Simulation summary

According to PBE, As4 K1 Mn1 Rb6 [Pmn2_1, #31] has a magnetization M of 0.17 Bohr magnetons per atom.

At the r²SCAN level, InGa2N3 [P63mc] (+1% uniaxial strain along [11-20]) shows a lattice parameter a of 3.303 Å, a cell parameter along the c axis of 16.22 Å, a mass density of 6.378 g/cm^3, an average nearest-neighbour interatomic distance of 1.975 Å, a smallest first-neighbour distance of gallium of 1.928 Å and a longest Ga–X distance (X = first-shell neighbor) of 2.010 Å.

At the rVV10 level, Be1 S2 Sn1 [P-6m2, #187] (remark: without LO-TO splitting) shows an ω_max(Γ) of 623 cm^-1.

At the PET-OMat-S (machine-learned potential) level, Ni4Cd3Ge3 [P2/m] (at 15 GPa) shows a volume per atom of 14.4 Å^3/atom.

According to r²SCAN, a 2D slab of S1 Se1 W1 (remark: doubtful: it includes the strain energy of another functional's geometry) has a formation energy from the elements of -0.74 eV/atom.

At the r2SCANh level, Ge1 Sb1 Sc1 Se4 [I-4m2, #119] shows a computed band gap of 0.38 eV.

According to PBE, Al3 As2 In3 Sb4 [Cm, #8] (+2.25% uniaxial strain along [001]) has an E(ε) − E(0) of 3.146 meV atom⁻¹ and a uniaxial stress (+ tensile, − compressive) of 1.440 GPa.

At the PBE level, Na1 Nd1 O6 Zr2 [Fm-3m, #225] shows a magnetization M of 0.30 Bohr magnetons per atom.

According to PBEsol, Mg3 S1 Se1 Te1 [Imm2, #44] has a static ε_r of 7.5.

According to r2SCAN+rVV10, TaSe2 [R-3m] (remark: doubtful: it includes the strain energy of another functional's geometry) has a total energy per atom referenced to the 2H (trigonal prismatic) polymorph of 26.61 meV atom⁻¹.

According to r²SCAN, Ru1 Sc1 Zn2 [Fm-3m, #225] has a mass density of 7.605 g/cm^3, an average nearest-neighbour interatomic distance of 2.697 Å, a lattice parameter a of 6.229 Å and a ⟨d⟩ from the Zn site to its 8 NNs of 2.697 Å.

At the WC level, rutile molybdenum(IV) oxide [P4_2/mnm, #136] (+3.6% uniaxial strain along [001]) (remark: doubtful) shows a N(E) within ~0.2 eV of E_F of 0.290 states/eV per atom and a spin polarization near E_F of 55.59 %.

According to PBEsol, NiAs-type chromium monoantimonide [P6_3/mmc, #194] has a magnetization M of 1.38 Bohr magnetons per atom.

At the MACE-MPA-0 (machine-learned potential) level, Hf4Zr2C3N3 [Cm] shows a volume per atom of 12.2 Å^3/atom.

According to optB86b-vdW, B7 In1 N8 [Cmm2, #35] has a computed lowest direct band-gap energy E_dir of 2.676 eV.

At the PET-OMat-S (machine-learned potential) level, AgBiS2 [R-3m] (started as P-3m1) shows a volume per atom of 22.6 Å^3/atom. Experiment gives AgBiS2 (P-3m1) a volume of 22.79 Å³/atom (diffraction).

According to TPSS, Fe1 H1 O2 [Pnma, #62] has a magnetization M of 0.25 Bohr magnetons per atom.

At the PBE level, ordered PbSn2S1.5Se1.5 [Pm, #6] (-1% uniaxial strain along [001]) shows a longest S–X distance (X = first-shell neighbor) of 3.164 Å.

According to PBE+D3(BJ), Cd1 N1 Se3 [C2/m, #12] has a N(E) within ~0.2 eV of E_F of 0.281 states/eV per atom.

At the LDA level, Nb1 Se8 Sn2 W1 [P3m1, #156] (at 6 GPa) shows a N(E) within ~0.4 eV of E_F of 0.432 states/eV per atom.

At the GFN1-xTB (tight binding) level, ordered In0.75Al0.25N [P3m1, #156] shows a volume per atom of 16.1 Å^3/atom.

According to PBE+D3(BJ), PtS2 [P-3m1] has a volume per atom of 17.2 Å^3/atom. Measurements on PtS2 (P-3m1) find a volume of 18.26 Å³/atom (diffraction).

According to PBEsol, ordered Zr0.5Ti0.5O2 [Cmmm, #65] has a lowest q = 0 optical phonon frequency ν_opt (minus sign if imaginary) of -180.4 cm^-1.

According to PBE, O10 Ta3 V1 [Pm, #6] (+1% uniaxial strain along [100]) has a volume per atom of 13.8 Å^3/atom.